According to rev-vdW-DF2, Ge2Ga2O5 [P-3m1] (at 1 GPa) has a calculated minimum direct band gap of 0.939 eV. According to HSE, AlSc4N5 [R-3m] (+2% biaxial strain in the (0001) plane) has a calculated minimum direct band gap of 2.521 eV. When Ga3AlN4 (alloy, P63mc) is measured, the band gap is 3.95 eV (film, 106 nm, 300 K, spectroscopic ellipsometry). According to HSE06@PBE, Ga3AlN4 [Amm2] (at 1.5 gigapascals) has a calculated minimum direct band gap of 3.603 eV. According to GGA-PBE, Sc4InN5 [R-3m] ((0001)-plane biaxial strain: +0.8%) has a calculated minimum direct band gap of 1.475 eV. At the HSE06@PBE level, In4Ga2P5As [Pm] (-1% biaxial strain in the (100) plane) shows a calculated minimum direct band gap of 1.025 eV. As measured, Sr2CaMoO6 (P21/c) at ambient pressure has an optical gap of 2.7 eV (at room temperature, from the onset of optical absorption). According to GGA-PBEsol, Sr2CaMoO6 [Fm-3m] (at 2 gigapascals) has a calculated minimum direct band gap of 2.167 eV. Measurements on MgZnO2 (alloy, P63mc) find a band gap of 4.5 eV (film). According to GW (G0W0 from PBE), MgZnO2 [P3m1] (at 5 gigapascals) has a calculated minimum direct band gap of 3.590 eV. According to revPBE+D3(BJ), Rb2PbO3 [Cmc21] has a calculated minimum direct band gap of 1.452 eV.